Computed values

Formula	Symmetry	Functional	Bulk modulus [GPa]	experimental value
Cr2O3	Pbca	r2SCAN+U	235	Cr2O3 (R-3c): bulk modulus 234 GPa